First-principles data

Formula; Symmetry; System; experiment; Method; Result
rhombohedral MgSn₄Se₅; R3̄m; +1% biaxial strain in the (0001) plane; -; GGA-PBEsol; theoretical bandgap energy 0.00 eV
spinel MgTi₂O₄; -; -; -; HSEsol; theoretical bandgap energy 0.00 eV
rhombohedral As₂SSe₂; R3̄m; -1.5% biaxial strain in the (0001) plane; -; vdW-DF-cx; "elastic strain energy 4.071 meV atom⁻¹; average in-plane stress (tensile positive) -2.003 GPa"
rhombohedral GaAl₃N₄; R3̄m; -3% biaxial strain in the (0001) plane, other dimensions held; GaAl3N4 (alloy, P63mc): band gap = 5.2 eV (film, doped, 295 K, photoluminescence); r²SCAN; theoretical bandgap energy 4.06 eV
tetragonal Ca₂Na₂SeTeF₂; P4mm; -; -; GGA-PBEsol; E_f -2.18 eV per atom
monoclinic Zn₃CdSSe₂Te; Pm; -; -; PET-OMat-S+D3(BJ) (machine-learned potential); volume per atom 24.6 Å^3/atom
HfW; Fd-3m; -; -; HSE; volume per atom 18.2 Å^3/atom
Cs3TaS4; I-43m; on the lattice of Tl3TaS4; -; EV93; theoretical minimum direct band gap 3.028 eV